First-principles data

H2SeCl (space group P1, no. 1) by HSE06+D3(BJ) → calculated energy gap 4.05 eV
BSiPN4 (space group R3, no. 146) by r2SCAN meta-GGA → E_form -0.96 eV per atom
Pb4PdPt (space group P4/mmm, no. 123) by DFT (PBEsol) → D_calc 12.52 g/cc, mean nearest-neighbour (NN) spacing 2.898 Å, lattice constant a 4.739 Å, c-axis length 6.677 Å, avg. NN distance at the Pb site (4 neighbors) 2.898 Å
Cu3TaS2Te2 (space group Cmm2) by HSE06 hybrid DFT (remark: doubtful: it includes the strain energy of another functional's geometry) → E_form -0.57 eV per atom
AlCo7 (space group Fm-3m, no. 225), uniaxial strain ∥ [001]: +1.5% by r2SCAN meta-GGA → N(E) within ~0.2 eV of EF 0.662 states/eV per atom, spin polarisation in the vicinity of the Fermi level -62.89 %, maximum atom-resolved spin moment 1.920 Bohr magnetons, strain-induced change in total energy 0.376 meV per atom, uniaxial normal stress (compression negative) 0.951 GPa
CuRh4 (space group I4/m, no. 87) by HSE06 hybrid DFT → incompressibility 253 GPa
CdTaTi2 (space group Fm-3m, no. 225) by rVV10 → V/N 18.0 Å³/atom
Pt3Nb (space group Pm-3m, no. 221), biaxially strained by +0.5% in the (001) plane by CHGNet 0.3.0 (machine-learned potential) → V/N 16.1 Å³/atom [experiment: unstrained Pt3Nb (P21/m): volume 15.35 Å³/atom (diffraction)]